| Crystal | Space group | System | Method | Remark | Result | experiment |
|---|---|---|---|---|---|---|
| LaPdSi | No. 187 | +2.4% uniaxial strain along [1-100] | r2SCAN meta-GGA | - | lattice constant a 4.305 Å; lattice constant c 4.312 Å; density 6.681 g/cm³; mean distance to the nearest neighbour 2.717 Å; shortest distance from La to its first shell of neighbours 3.245 Å; longest distance from La to its first shell of neighbours 3.331 Å | - |
| PbHfSe$_3$ | No. 2 | - | r2SCAN meta-GGA | - | lattice constant a 6.525 Å; lattice constant b 6.961 Å; lattice constant c 7.182 Å; density 7.214 g/cm³; mean distance to the nearest neighbour 2.715 Å; mean distance from Hf to its 6 nearest neighbours 2.680 Å | - |
| MoN$_2$ | No. 187 | -3% biaxial strain in the (0001) plane | r2SCAN meta-GGA | - | lattice constant a 2.822 Å; lattice constant c 3.928 Å; density 7.598 g/cm³; mean distance to the nearest neighbour 1.612 Å; shortest distance from Mo to its first shell of neighbours 2.067 Å; longest distance from Mo to its first shell of neighbours 2.067 Å | - |
| monoclinic HfO2 | P21/c | +2% uniaxial strain along [001] | r2SCAN meta-GGA | - | lattice constant a 5.090 Å; lattice constant b 5.117 Å; lattice constant c 5.375 Å; density 10.13 g/cm³; mean distance to the nearest neighbour 2.061 Å; shortest distance from O to its first shell of neighbours 2.027 Å | HfO2 (P21/c): a = 5.116, b = 5.172, c = 5.295 Å (on the paper's own axes); unstrained HfO2 (monoclinic, baddeleyite type, P21/c): density 10.108 g/cm³ (298 K, X-ray density) |
| NbW$_2$Mo | No. 216 | - | r2SCAN meta-GGA | - | lattice constant a 6.382 Å; density 14.22 g/cm³; mean distance to the nearest neighbour 2.764 Å | - |
| ordered Mg$_{0.75}$Cd$_{0.25}$S$_{0.25}$Se$_{0.25}$Te$_{0.5}$ | No. 8 | at 2 GPa | r2SCAN meta-GGA | - | lattice constant a 8.639 Å; lattice constant b 8.635 Å; lattice constant c 7.418 Å; density 4.070 g/cm³; mean distance to the nearest neighbour 2.549 Å; shortest distance from Mg to its first shell of neighbours 2.445 Å | - |
| NbPt$_2$ | No. 71 | - | DFT (PBEsol) | - | lattice constant a 2.790 Å; lattice constant b 3.952 Å; lattice constant c 8.456 Å; density 17.20 g/cm³; mean distance to the nearest neighbour 2.785 Å; mean distance from Pt to its 12 nearest neighbours 2.803 Å | a = 2.801, b = 3.951, c = 8.459 Å (diffraction, on the paper's own axes) |
| half-Heusler LuNiSb | No. 216 | - | r2SCAN meta-GGA | - | lattice constant a 6.224 Å; density 9.790 g/cm³; mean distance to the nearest neighbour 2.695 Å; shortest distance from Lu to its first shell of neighbours 2.695 Å; longest distance from Lu to its first shell of neighbours 2.695 Å | a = 6.226 Å (295 K, powder X-ray diffraction) |
| SrCuTeF | No. 129 | - | r2SCAN meta-GGA | - | lattice constant a 4.240 Å; lattice constant c 9.204 Å; density 5.976 g/cm³; mean distance to the nearest neighbour 2.583 Å; shortest distance from Cu to its first shell of neighbours 2.657 Å; longest distance from Cu to its first shell of neighbours 2.998 Å | a = 4.247, c = 9.2 Å (diffraction cell quoted from ICSD entry 183708) |
| ordered Sr$_{0.5}$Ca$_{0.5}$AgCuSi$_2$ | No. 21 | - | r2SCAN meta-GGA | - | lattice constant a 5.990 Å; lattice constant b 10.21 Å; lattice constant c 5.951 Å; density 5.320 g/cm³; mean distance to the nearest neighbour 2.584 Å | - |
| Zn$_6$SeTe$_5$ | No. 146 | - | r2SCAN meta-GGA | - | lattice constant a 7.378 Å; lattice constant c 21.04 Å; density 5.570 g/cm³; mean distance to the nearest neighbour 2.569 Å | - |
| Al$_7$P$_4$Sb$_3$ | No. 146 | - | r2SCAN meta-GGA | - | lattice constant a 10.78 Å; lattice constant c 9.990 Å; density 3.359 g/cm³; mean distance to the nearest neighbour 2.441 Å; mean distance from Sb to its 4 nearest neighbours 2.638 Å | - |
| BeO | P42/mnm | +3% biaxial strain in the (110) plane | r2SCAN meta-GGA | - | lattice constant a 4.640 Å; lattice constant c 2.764 Å; density 2.795 g/cm³; mean distance to the nearest neighbour 1.646 Å; shortest distance from Be to its first shell of neighbours 1.635 Å; longest distance from Be to its first shell of neighbours 1.690 Å | unstrained BeO (rutile, P42/mnm): density 2.69 g/cm³ (high-temperature form, above about 2050 C); unstrained BeO (β, P42/mnm): a = 4.75, c = 2.74 Å |
| InAl$_3$N$_3$As | No. 6 | at 4 GPa | r2SCAN meta-GGA | - | lattice constant a 5.346 Å; lattice constant b 3.358 Å; lattice constant c 6.099 Å; density 4.743 g/cm³; mean distance to the nearest neighbour 1.969 Å; shortest distance from In to its first shell of neighbours 2.174 Å | - |
| LaAuZn2In | F222 | - | DFT (PBEsol) | doubtful: the k-mesh, or the interpolation on it, may be too coarse | lattice constant a 6.131 Å; lattice constant b 6.152 Å | - |
| ordered Cd$_{0.5}$Zn$_{0.5}$S$_{0.75}$Se$_{0.25}$ | No. 156 | - | r2SCAN meta-GGA | - | lattice constant a 4.003 Å; lattice constant c 13.35 Å; density 4.757 g/cm³; mean distance to the nearest neighbour 2.420 Å | - |
| Sn$_4$Pb | No. 87 | - | DFT (PBEsol) | - | lattice constant a 7.329 Å; lattice constant c 5.069 Å; density 8.320 g/cm³; mean distance to the nearest neighbour 3.237 Å; mean distance from Pb to its 12 nearest neighbours 3.393 Å | - |
| Cu$_3$PSe$_4$ | No. 215 | - | r2SCAN meta-GGA | - | lattice constant a 5.473 Å; density 5.443 g/cm³; mean distance to the nearest neighbour 2.347 Å; shortest distance from Cu to its first shell of neighbours 2.386 Å; longest distance from Cu to its first shell of neighbours 2.386 Å | - |
| ScBiSbInO$_6$ | No. 146 | at 2 GPa | r2SCAN meta-GGA | - | lattice constant a 5.824 Å; lattice constant c 14.60 Å; density 6.812 g/cm³; mean distance to the nearest neighbour 2.052 Å | - |
| ordered AlP$_{0.5}$Sb$_{0.5}$ | No. 156 | at 2 GPa | r2SCAN meta-GGA | - | lattice constant a 4.062 Å; lattice constant c 6.732 Å; density 3.567 g/cm³; mean distance to the nearest neighbour 2.434 Å; shortest distance from P to its first shell of neighbours 2.361 Å; longest distance from P to its first shell of neighbours 2.439 Å | - |
| CdBr$_2$ | No. 166 | - | r2SCAN+D3(BJ) | - | lattice constant a 3.989 Å; lattice constant c 37.84 Å; density 5.203 g/cm³; mean distance to the nearest neighbour 2.784 Å; mean distance from Br to its 3 nearest neighbours 2.784 Å | CdBr2 (hexagonal): density 5.192 g/cm³ |
| Ta$_2$Li | No. 11 | at 10 GPa | r2SCAN meta-GGA | - | lattice constant a 2.642 Å; lattice constant b 4.649 Å; lattice constant c 7.814 Å; density 12.77 g/cm³; mean distance to the nearest neighbour 2.642 Å; shortest distance from Li to its first shell of neighbours 2.642 Å | - |
| beta-Ga$_2$O$_3$ | - | -2.4% biaxial strain in the (100) plane | r2SCAN meta-GGA | - | lattice constant a 12.56 Å; lattice constant b 2.966 Å; lattice constant c 5.669 Å; density 6.045 g/cm³; mean distance to the nearest neighbour 1.849 Å; shortest distance from O to its first shell of neighbours 1.822 Å | Ga2O3 (C2/m): a = 4.982, c = 13.433 Å (298 K, on the paper's own axes); unstrained Ga2O3 (β, C2/m): density 5.88 g/cm³ (X-ray density) |
| BaCaMg | No. 107 | - | r2SCAN meta-GGA | - | lattice constant a 4.183 Å; lattice constant c 14.49 Å; density 2.642 g/cm³; mean distance to the nearest neighbour 3.550 Å; shortest distance from Ba to its first shell of neighbours 3.787 Å; longest distance from Ba to its first shell of neighbours 4.315 Å | - |